Simulation summary

Formula	Symmetry	System	Functional	Remark	Highest zone-center phonon [cm-1]	measured
wurtzite magnesium oxide	P6_3mc	+2.25% biaxial strain parallel to (0001)	DFT (PBE)	without LO-TO splitting	510	unstrained MgO (rocksalt, Fm-3m): highest zone-centre phonon = 396 cm⁻¹ (single crystal, 300 K, infrared spectroscopic ellipsometry)
L10 FeNi	P4/mmm	-	EAM (force field)	without LO-TO splitting	297	-
Ag4CaSb2	R-3m	-	MACE-MPA-0 (machine-learned potential)	without LO-TO splitting	144	-
ordered AlP0.75Sb0.25	Amm2	-	GFN1-xTB (tight binding)	without LO-TO splitting	416	-
cubic silver oxide	-	-0.8% biaxial strain parallel to (001)	DFT (LDA)	without LO-TO splitting	604	unstrained Ag2O (Pn-3m): highest zone-centre phonon = 540 cm⁻¹ (powder, 300 K, far-infrared absorption)
rhombohedral aluminum fluoride	-	+3% biaxial strain in (0001), no Poisson relaxation	DFT (PBEsol)	without LO-TO splitting	697	-
Al2NP	R3m	+1.5% biaxial strain in (0001), no Poisson relaxation	revPBE	without LO-TO splitting	614	-
MoTi	Cmmm	under uniaxial strain of +3% in the [001] direction, other dimensions fixed	MACE-MPA-0 (machine-learned potential)	without LO-TO splitting	202	-